Calculated properties

Task: estimate the r²SCAN+U result for Ti₈BaO₁₆ (C2/c, no. 15).
Answer: theoretical density 4.20 g/cm3 and signed distance to the hull of all other phases (positive above) 3 meV/atom

Task: estimate the HSE06 result for Cs2NiFeO4 (P2221).
Answer: theoretical smallest valence-to-conduction band separation at the same k-point 3.26 eV, bandgap calculated with spin–orbit coupling (SOC) 3.22 eV, theoretical density 5.09 g/cm3 and signed distance to the hull of all other phases (positive above) 47 meV/atom

Task: estimate the r²SCAN+U result for FeGaO₃ (gallium iron oxide) (Cm, no. 8).
Answer: largest atomic magnetic moment 4.00 μ_B, magnetisation μ_0M 0.00 T and energetic preference for ferromagnetism over the lowest-lying alternative ordering -134 meV per magnetic atom
Experiment gives FeGaO3 (Pna21) an ordered moment of 3.9 μB (for Fe, Fe1 site). Experiment gives FeGaO3 (orthorhombic Pc2_1n, Pna21) a saturation moment per atom of 0.09 μB (ceramic, 5 K, vibrating sample magnetometry).

Task: estimate the r2SCAN result for CoPdGe (Cmcm).
Answer: theoretical density 9.60 g/cm3, signed distance to the hull of all other phases (positive above) 95 meV/atom, cohesive energy 4.44 eV/atom and DOS at the Fermi level 0.21 per eV per atom

Task: estimate the PBEsol result for Zn₃Pd₂Co (P4/mmm, no. 123).
Answer: shear modulus μ 65 GPa and E 174 GPa

Q: What does r²SCAN+U give for VCrO₃ (R32, no. 155)?
A: The cell volume per atom is 9.9 Å^3/atom.

Q: What does r2SCAN give for Al₃Co₂Fe₃ (R3m, no. 160)?
A: The theoretical density is 6.58 g/cm3, the signed distance to the hull of all other phases (positive above) is 112 meV/atom, the cohesive energy is 4.53 eV/atom and the DOS at the Fermi level is 0.31 per eV per atom.

Q: What does r2SCAN give for ZrMo2O5 (P-1)?
A: The cell volume per atom is 11.4 Å^3/atom.

Q: What does r2SCAN give for Sr₅GeP₂ (P2₁2₁2₁, no. 19)?
A: The theoretical band gap E_g is 0.28 eV.

Q: What does r2SCAN give for Ti₅C₂S (Cmcm, no. 63)?
A: The magnetic moment is 0.00 μB/atom.

Task: estimate the r²SCAN+rVV10 result for YNiTiS5 (P3).
Answer: ΔH_f -1.40 eV/atom

Q: What does r2SCAN give for Mo₂B₂O₉ (P2₁/c, no. 14)?
A: The theoretical density is 3.59 g/cm3 and the signed distance to the hull of all other phases (positive above) is 27 meV/atom.

Task: estimate the r2SCAN result for WRe2Fe8Be4Si (P4/mmm).
Answer: magnetic moment 0.00 μB/atom

Q: What does r²SCAN+U give for MoHfO₄ (I4₁/a, no. 88)?
A: The largest atomic magnetic moment is 1.26 μ_B, the magnetisation μ_0M is 0.37 T and the energetic preference for ferromagnetism over the lowest-lying alternative ordering is 2 meV per magnetic atom.

Task: estimate the r²SCAN+rVV10 result for Sb₂Te₂S (R-3m, no. 166).
Answer: magnetic moment 0.00 μB/atom

Task: estimate the r2SCAN result for Sr2AlIrS5 (Pca21).
Answer: cell volume per atom 21.5 Å^3/atom

Q: What does vdW-DF-cx give for PdS₂O₇ (palladium(II) disulfate) (P2₁/c, no. 14)?
A: The ΔH_f is -0.99 eV/atom.

Q: What does r²SCAN+U give for CoYSr₂O₅ (P-1, no. 2)?
A: The ΔH_f is -2.82 eV/atom.

Task: estimate the r²SCAN+rVV10 result for In12P10S3 (Cmc21).
Answer: shear modulus μ 24 GPa and E 62 GPa

Q: What does r²SCAN+U give for Ni₂Gd₂O₅ (Pnnm, no. 58)?
A: The magnetisation μ_0M is 0.00 T and the energetic preference for ferromagnetism over the lowest-lying alternative ordering is -33 meV per magnetic atom.

Q: What does r²SCAN+rVV10 give for HfPtTeSe₆ (P-31c, no. 163)?
A: The theoretical smallest valence-to-conduction band separation at the same k-point is 0.88 eV.

Q: What does r²SCAN+rVV10, harmonic give for Pt₂K₄Rb₅C₄I₅ (C2/m, no. 12)?
A: The lowest zone-centre optical mode frequency calculated with r2SCAN (negative if imaginary) is 9 cm⁻¹, the max. phonon frequency at q = 0 (r2SCAN, without NAC) is 1851 cm⁻¹, the lowest r2SCAN phonon frequency at zone-boundary points q = G/2 (negative if imaginary) is 5 cm⁻¹ and the upper limit of the r2SCAN phonon spectrum is 1851 cm⁻¹.

Task: estimate the HSE06 with spin-orbit coupling result for Pd₃Si₂S₆ (R-3m, no. 166).
Answer: HSE06 direct–fundamental gap difference including SOC 0.00 eV and HSE06 band gap reduction due to spin-orbit coupling 0.00 eV

Task: estimate the r²SCAN+rVV10 result for GaBi₃Te₆ (C2/m, no. 12).
Answer: ΔH_f -0.28 eV/atom

Q: What does r2SCAN give for the (11-22) surface of Ag2(NO3)F (P-6m2) (remark: perhaps lowered by a distortion)?
A: The γ_surf is 0.07 J m-2.

Task: estimate the r²SCAN+U result for V₄MnO₅ (Cmc2₁, no. 36).
Answer: theoretical density 5.50 g/cm3

Task: estimate the r2SCAN result for K₄BN₂Cl (C2/m, no. 12).
Answer: cell volume per atom 23.6 Å^3/atom

Task: estimate the r2SCAN result for Sc₃CuO₅ (Pm, no. 6).
Answer: theoretical density 4.09 g/cm3, signed distance to the hull of all other phases (positive above) 72 meV/atom and cohesive energy 6.58 eV/atom

Q: What does r²SCAN+rVV10 give for Bi₂YSbTe₆ (P2₁/c, no. 14)?
A: The cell volume per atom is 34.7 Å^3/atom.

Task: estimate the r2SCAN result for SrCu2F6 (C2/c).
Answer: theoretical density 4.33 g/cm3, signed distance to the hull of all other phases (positive above) 31 meV/atom and cohesive energy 4.27 eV/atom

Q: What does r²SCANh give for zincblende boron monophosphide (F-43m, no. 216)?
A: The magnetic moment is 0.00 μB/atom.

Task: estimate the r2SCAN result for Cs₃CdO₅N (P-1, no. 2).
Answer: magnetic moment 0.00 μB/atom